Computed values

According to r2SCAN and r2SCAN+rVV10, C₄H₁₄F₅N₂Sc (Ibam, orthorhombic) has an electronic dielectric constant of 2.30, a lattice contribution to the static dielectric constant of 3.66, a n of 1.52, a Δn of 0.018, an optical reflectivity at photon energies below Eg of 0.042 and an optical polarizability of 15.3 Å³ per formula unit.
At the r2SCAN level, ZrGeTe (P4/nmm) shows an electrical resistivity at 300 K of 19 μΩ-cm. Measurements on ZrGeTe (P4/nmm) find a resistivity of 50 μΩ cm (tetragonal ZrSiS-type (PbFCl-type), single crystal, in the basal plane, 300 K, four-point ac resistivity).
At the r2SCAN+U level, CeOCl (P4/nmm) (at 600 K) shows a median vg (heat carriers, lowest-κ direction) of 1.6 km s⁻¹ and a median lifetime of the phonons responsible for heat conduction along the hardest heat-flow direction of 4.7 ps.
According to r2SCAN with spin–orbit coupling, electrons as charge carriers in zinc beryllium sulfide (ZnBe₂S₃) (Fdd2, orthorhombic) has a maximum power factor per unit relaxation time (PF/τ) for Seebeck magnitudes ≥ 100 μV/K at 300 K of 7.0 ×10¹⁰ W/(m K² s).
At the r2SCAN level, La3MnGaS7 (P63) (at 300 K) shows a κL,a of 1.6 W m⁻¹ K⁻¹, a lattice thermal conductivity along the b axis of 1.6 W m⁻¹ K⁻¹ and a κph ∥ c of 2.4 W m⁻¹ K⁻¹.
At the r2SCAN level, niobium telluride (Nb₅Te₄) (I4/m, tetragonal) shows a density of states at the Fermi level with spin-orbit coupling of 0.57 per eV per atom.
According to r2SCAN with spin–orbit coupling, electrons as charge carriers in Cu3Au-type Pt₃Pb (remark: The undoped crystal's own electrons and holes change the coefficient by 10 μV/K or more up to 10²¹ per cm³ at 300 K, up to 10²¹ at 600 K and up to 10²¹ at 900 K, and the second set's often at heavier doping and lower temperature too. Those values, of which some even have their sign reversed, hang on the overlap, and on giving electrons and holes the same relaxation time. HSE06 gives these bands no gap) has a (S²σ/τ)_max at T = 300 K of 0.28 ×10¹⁰ W/(m K² s), a (S²σ/τ)_max at T = 600 K of 1.7 ×10¹⁰ W/(m K² s) and a (S²σ/τ)_max at T = 900 K of 4.8 ×10¹⁰ W/(m K² s).
According to r2SCAN, potassium copper oxide (KCuO) (I4/mmm, tetragonal) has an rms vibrational amplitude of potassium along a single axis at T = 0 K of 0.061 angstrom, an rms vibrational amplitude of copper along a single axis at T = 0 K of 0.049 angstrom and an rms vibrational amplitude of oxygen along a single axis at T = 0 K of 0.063 angstrom.
According to r2SCAN, rock-salt ZrC (Fm-3m) has a mean αL (1000 K) of 7.3 10⁻⁶/K and a mean αL (1300 K) of 7.4 10⁻⁶/K.
At the r2SCAN+rVV10 level, Sr₆Te₃SeS₂ (C2/m, monoclinic) shows a constant-volume specific heat (Cv, 298 K) of 0.276 J/(g K).
At the HSE06 level, magnesium mercury telluride (MgHgTe₂) (P4̄m2, tetragonal) shows an electronic dielectric constant of 7.39, a n of 2.72, a Δn of 0.076, an optical reflectivity at photon energies below Eg of 0.214 and an optical polarizability of 22.1 Å³ per formula unit.
At the r2SCAN+U level, MgCrV(PO4)2F2 (P-1) shows a Mg-projected mean phonon frequency of 329 cm^-1, a Cr-projected mean phonon frequency of 330 cm^-1, a V-projected mean phonon frequency of 300 cm^-1, a P-projected mean phonon frequency of 649 cm^-1, an O-projected mean phonon frequency of 524 cm^-1 and a F-projected mean phonon frequency of 337 cm^-1.
According to r2SCAN+rVV10, NaI·2H₂O (P1̄, triclinic) has an rms vibrational amplitude of sodium along a single axis at T = 298 K of 0.192 angstrom, an rms vibrational amplitude of oxygen along a single axis at T = 298 K of 0.200 angstrom, an rms vibrational amplitude of hydrogen along a single axis at T = 298 K of 0.257 angstrom and an rms vibrational amplitude of iodine along a single axis at T = 298 K of 0.186 angstrom.
According to r2SCAN+rVV10 and r2SCAN, silver copper indium telluride (Ag₃CuIn₄Te₈) (P4̄, tetragonal) (remark: signs depend on the cell's orientation) has a piezoelectric modulus e14 of 0.08 C/m2, a piezoelectric modulus e15 of -0.01 C/m2, a piezoelectric modulus e31 of 0.00 C/m2 and a piezoelectric modulus e36 of 0.06 C/m2.
At the r2SCAN level, Sr₂TiO(PO₄)₂ (Cc, monoclinic) shows a highest phonon frequency ω_max of 1181 cm^-1, a highest zone-center longitudinal optical phonon frequency of 1181 cm^-1, an average phonon frequency ⟨ω⟩ of 449 cm^-1, an equivalent Debye temperature for the first phonon frequency moment of 861 K, a width of the largest phonon bandgap of 60 cm^-1 and a phonon zero-point energy EZP of 83.5 meV per atom.
At the r2SCAN+U level, magnesium vanadium oxide (MgV₃O₈) (Cm, monoclinic) (remark: has imaginary modes; without LO-TO splitting) shows a maximum zone-center phonon frequency (no LO-TO splitting) of 1019 cm^-1.
At the r2SCAN level, SnSb₂O₆ (P3̄1m, trigonal) (remark: without LO-TO splitting) shows a maximum zone-center phonon frequency (no LO-TO splitting) of 652 cm^-1.
At the r2SCAN level, rubidium yttrium sulfide (RbYS₄) (P4/nbm, tetragonal) (temperature: 300 K) shows a frequency at which the normalised accumulated lattice thermal conductivity for 100 nm crystallites reaches 50% of 74 cm^-1 and a frequency at which the normalised accumulated lattice thermal conductivity for 100 nm crystallites reaches 90% of 174 cm^-1.
At the r2SCAN with spin–orbit coupling level, electrons as charge carriers in TmMgSn intermetallic (I4/mmm, tetragonal) (remark: The undoped crystal's own electrons and holes change the coefficient by 10 μV/K or more up to 10²¹ per cm³ at 300 K, up to 10²¹ at 600 K and up to 10²¹ at 900 K, and the second set's often at heavier doping and lower temperature too. Those values, of which some even have their sign reversed, hang on the overlap, and on giving electrons and holes the same relaxation time. r2SCAN can close a real gap. In the DFT code and without spin-orbit coupling, HSE06 gives these bands no gap) shows a thermopower S with 1e+18 carriers/cm³ at 900 K of 3 μV K⁻¹, a thermopower S with 1e+19 carriers/cm³ at 900 K of 3 μV K⁻¹, a thermopower S with 1e+20 carriers/cm³ at 900 K of 3 μV K⁻¹ and a thermopower S with 1e+21 carriers/cm³ at 900 K of -2 μV K⁻¹.
According to r2SCAN, Sr4Al6MoO16 (I-4m2) has an average electronic dielectric constant of 2.65.
According to r2SCAN with spin–orbit coupling, p-type conduction in SrAgBi intermetallic (P6₃/mmc, hexagonal) (remark: The undoped crystal's own electrons and holes change the coefficient by 10 μV/K or more up to 10¹⁹ per cm³ at 300 K, up to 10²⁰ at 600 K and up to 10²⁰ at 900 K, and the second set's often at heavier doping and lower temperature too. Those values, of which some even have their sign reversed, hang on the overlap, and on giving electrons and holes the same relaxation time. r2SCAN can close a real gap) has a thermopower S with 1e+18 carriers/cm³ at 900 K of -79 μV K⁻¹, a thermopower S with 1e+19 carriers/cm³ at 900 K of -71 μV K⁻¹ and a thermopower S with 1e+20 carriers/cm³ at 900 K of 12 μV K⁻¹.
According to r2SCAN, strontium ruthenium oxide (Sr₆Ru₃O₁₄) (P3, trigonal) (remark: may be too low, without LO-TO splitting) has a highest phonon frequency ω_max of 805 cm^-1.
According to r2SCAN+rVV10, osmium hexafluoride (OsF₆) (Pnma, orthorhombic) has a mean Os on-site force constant of 1072 N/m and a mean F on-site force constant of 175 N/m.
According to r2SCAN+rVV10, calcium scandium selenide (CaSc₂Se₄) (P2/m, monoclinic) has a phonon free energy at 50 K of 30 meV per atom, a phonon free energy at 100 K of 26 meV per atom, a phonon free energy at 200 K of 8 meV per atom, a phonon free energy at 298 K of -22 meV per atom, a phonon free energy at 600 K of -157 meV per atom and a phonon free energy at 1000 K of -395 meV per atom.
At the r2SCAN level, ZnInAlS4 (I-4) shows a C16 of -2.0 GPa.
According to r2SCAN, palladium platinum fluoride (PdPtF₆) (R3̄, rhombohedral) (temperature: 300 K) has a lattice heat conductivity of 9.2 W m⁻¹ K⁻¹, a kL (no isotope scattering) of 9.2 W m⁻¹ K⁻¹, a lattice thermal conductivity including grain-boundary scattering (100 nm grains) of 6.5 W m⁻¹ K⁻¹, a thermal diffusivity due to phonons of 3.5 mm²/s, a volumetric specific heat at constant volume of 2.61 MJ/(m³ K) and a heat-capacity-weighted phonon–phonon linewidth in per cent of frequency of 3.0.
At the r2SCAN level, Ag₂AlBS₄ (I4̄, tetragonal) shows a percentage change in lattice constant a for a volume change of 1% of 0.29 and a per cent change in c-axis length for a unit-cell volume change of 1 per cent of 0.42.
At the r2SCAN+rVV10 and r2SCAN level, palladium(II) bromide (PdBr₂) (C2/c, monoclinic) shows an average energy of the polar longitudinal-optic modes of 25 meV.
At the r2SCAN level, β-hafnium tetrafluoride shows an electron polaron coupling constant α of 4.91, a binding energy of the electron polaron of 318 meV, an electron-polaron mass m_pol of 4.6 mₑ, a hole Fröhlich parameter αh of 9.48 and an average energy of the polar longitudinal-optic modes of 60 meV.
At the r2SCAN+rVV10 and r2SCAN level, BaCa₂Bi₂ intermetallic (P3̄m1, trigonal) shows a main Raman peak position of 76 cm^-1, an area percentage of the strongest Raman peak of 60, an absolute Raman scattering efficiency of the strongest line of 1500 ×10⁻⁹ per cm per sr, a total Raman scattering efficiency of 2500 ×10⁻⁹ per cm per sr and an average electronic dielectric constant of 7.83.
According to r2SCAN, strontium tantalum oxide (Sr₃TaO₆) (P2₁/c, monoclinic) (remark: In frozen waves, with the same functional and other k-points, the mode nearest to the one at 160i cm⁻¹ lies at 142i, so that frequency is doubtful; In frozen waves, with the same functional and other k-points, the mode nearest to the one at 105i cm⁻¹ lies at 121i, so that frequency is doubtful; In frozen waves, with the same functional and other k-points, the mode nearest to the one at 100i cm⁻¹ lies at 85i, so that frequency is doubtful) has an incompressibility of 106 GPa.
At the r2SCAN with spin–orbit coupling level, CdGa₄As₄Se (R3m, rhombohedral) (remark: The undoped crystal's own electrons and holes change the coefficient by 10 μV/K or more up to 10¹⁸ per cm³ at 900 K, and the second set's often at heavier doping and lower temperature too. Those values hang on the gap, and on giving electrons and holes the same relaxation time. r2SCAN usually makes a gap too narrow. HSE06 gives these bands a gap of 1.04 eV) shows a ni at 600 K of 1e+16 cm^-3 and a ni at 900 K of 1.8e+17 cm^-3.